DFT results

crystal, space group, case, experiment, theory, remark, result
Ti4IrAg, P4/mmm, -, -, DFT-PBEsol, -, atomic volume 16 Å³ per atom
Ba3LaO4, C2/m, -1.5% (001) biaxial strain, -, DFT-PBEsol, -, N(E) within ~0.2 eV of EF 0.218 states/eV per atom; E(ε) − E(0) 4.479 meV atom⁻¹; average in-plane stress (σxx + σyy)/2 (tensile > 0) -2.566 GPa
platinum monoboride (PtB), I41/amd, cell parameters taken from NiB, -, r²SCAN+SOC, -, N(E) within ~0.2 eV of EF 0.247 states/eV per atom
KLuSe2, P-3m1, "+2% biaxial strain in the (10-10) plane, other dimensions held", -, RS-DDH, -, calculated minimum vertical band gap 3.711 eV
La2AlIn3Te6, Cm, -, -, DFT-PBEsol, -, calculated bandgap 0.0 eV
BaYBS4, C2/m, -, -, DFT-PBEsol, -, atomic volume 22 Å³ per atom
ZnTiIrGa, F-43m, -, -, hybrid DFT (HSE06), -, calculated minimum vertical band gap 1.133 eV
InGaO3, R3c, -, "InGaO3 (β-Ga2O3 type, C2/m): band gap 3.3 eV (approximate)", DFT (r2SCAN), -, calculated minimum vertical band gap 2.507 eV
Na2Cu2ZrS4, C2/m, -, -, DFT (r2SCAN), -, atomic volume 19 Å³ per atom
Bi3S3O2, I4/mmm, +2.4% (001) biaxial strain, "unstrained Bi3S3O2 (I4/mmm): a = 3.967, c = 41.285 Å (diffraction)", r²SCAN+D3(BJ), -, lattice parameter a 4.028 angstrom; lattice parameter c 41.71 angstrom; volumetric mass density 7.413 g/cm3; mean nearest-neighbour (NN) spacing 2.419 angstrom; smallest first-neighbour distance of bismuth 2.358 angstrom; longest Bi bond length in the first coordination shell 2.862 angstrom
Sr3STe2, P-3m1, -, -, evGW0@r²SCAN, -, calculated bandgap 3.2 eV
Ni4SnSiO8, F-43m, -, -, rigid-ion Morse (force field), -, bulk modulus B0 161 GPa
ZrSn5O3, P31m, -, -, PET-OMat-S (machine-learned potential), without LO-TO splitting, highest Γ-point phonon frequency 596 cm⁻¹
CdPbS2, R3m, cell parameters taken from CdHgS2, -, DFT (r2SCAN), -, lowest zone-centre optic mode frequency (negative when imaginary) -51.44 cm⁻¹
hcp aluminum, -, -0.8% [0001] uniaxial strain, -, vdW-DF3-opt1, -, N(E) within ~0.2 eV of EF 0.410 states/eV per atom; mean carrier speed at the Fermi energy 15.30 10⁵ m/s; E(ε) − E(0) 0.276 meV atom⁻¹; uniaxial stress σ (positive in tension) -0.806 GPa
SrAlSiP3, P21, -, -, DFT-PBEsol, -, atomic volume 23 Å³ per atom